First-principles data

formula; space group; system; experiment; theory; remark; result
As₄Ga₅Sb; I4̄, no. 82; -; -; HISS; -; "C13 51.11 GPa; C33 122.0 GPa; C44 62.46 GPa; νH 0.228; Vickers hardness (empirical model) 7.509 GPa; longitudinal wave speed cL in a polycrystal 5.093 km s⁻¹"
BiPTe2S; P2/m; -; -; PET-MAD-S 1.6+D3(BJ) (machine-learned potential); without LO-TO splitting; highest Γ-point phonon frequency 294 1/cm
NbSn3S8; P-3m1; -; -; rVV10; without LO-TO splitting; highest Γ-point phonon frequency 322 1/cm
Rb3LuBr5Cl; P1; -; -; r2SCAN+D4; -; "average ε∞ 2.592; long-wavelength refractive index n∞ averaged over polarisation directions 1.610"
Sc2MoAl3; R-3m; -; -; SCAN; doubtful: it includes the strain energy of another functional's geometry; enthalpy of formation -0.45 eV/atom
Ba₄O₃Te; Pm3̄m, no. 221; -; -; PET-OMAD-S (machine-learned potential); doubtful: the cell and its end members may not have kept one structure; enthalpy of mixing ΔH_mix from the Fm3̄m end members BaO and BaTe 516.5 meV atom⁻¹
HIOSr; P6₃mc, no. 186; P = 6 GPa; -; PBEsol; -; volume 19.2 A^3/atom
Li2AgSbS4; I-42m; -; -; optPBE-vdW; -; enthalpy of formation -0.74 eV/atom
CaSb; P63/mmc; -; -; PBEsol; -; "C44 25.28 GPa; νH 0.291; longitudinal wave speed cL in a polycrystal 3.972 km s⁻¹; shear sound speed (polycrystalline) 2.157 km s⁻¹; Debye temperature derived from elastic moduli 226.8 K"
MgPb₄SSe₄; R3m, no. 160; -; -; vdW-DF2; -; hole effective mass (harmonic mean over directions) 0.861 m_e
Br₆Cu₂Te; R3̄, no. 148; uniaxial strain ∥ [11̄00]: +2.4%; -; LDA; -; computed smallest valence-to-conduction band gap at the same k-point 1.362 eV
HgCd4STe4; R3m; -; -; r2SCAN; -; "length of lattice vector a 4.547 Å; c-axis length 55.63 Å; volumetric mass density 5.965 g/cm3; ⟨dNN⟩ 2.749 Å; minimum first-shell coordination distance d_min of Hg 2.817 Å; longest Hg bond length in the first coordination shell 2.828 Å"
In₂O₁₁Si₄; P1̄, no. 2; -; -; rVV10; -; bulk modulus B0 66 GPa
Li2HfCl6; R-3; -3% uniaxial strain along [11-20], other dimensions held; -; r2SCAN+D3(BJ); -; computed smallest valence-to-conduction band gap at the same k-point 4.702 eV
Cu₂GaO₄Sc; P3̄m1, no. 164; (0001)-plane biaxial strain: +2.25%; -; RS-DDH; -; computed smallest valence-to-conduction band gap at the same k-point 3.385 eV
Cd₄Li₅; P3̄m1, no. 164; -; -; SCAN+rVV10; -; mean density of states in a window of roughly ±0.2 eV centred on EF 0.352 states/eV per atom
F₆Ni₂Sr; P3̄1m, no. 162; -; -; PET-OMat-S (machine-learned potential); -; "GH 28.62 GPa; VRH Young's modulus 75.68 GPa; C11 114.7 GPa; C12 58.30 GPa; C13 54.39 GPa; C33 84.11 GPa"
RhW; P4/nmm, no. 129; -; -; HSE06; -; min. optical phonon freq. at Γ (imag. as negative) 81.27 1/cm
Al₄BiNP₂; Pmm2, no. 25; -; -; sX-LDA; -; computed bandgap 0.00 eV
Ba₂F₂Te₂Zn; P4̄m2, no. 115; [001]–[100] shear strain: +3.38%; -; HISS; -; computed smallest valence-to-conduction band gap at the same k-point 2.700 eV
alpha-germanium(II) telluride; R3m, no. 160; -; GeTe (Fm-3m): volume = 26.81 Å³/atom (diffraction); MS0; -; volume 26.2 A^3/atom
NbNiCu2; P4mm; -; -; MACE-MPA-0 (machine-learned potential); doubtful: it relaxed to a cell whose proportions differ from the given one's by over 8%; bulk modulus B0 150 GPa
Ta2TiN3; P-62c; -; -; r2SCAN-L; -; volume 11.1 A^3/atom
potassium iododichloride; P6₃/mmc, no. 194; -; -; PBEsol; without LO-TO splitting; highest Γ-point phonon frequency 285 1/cm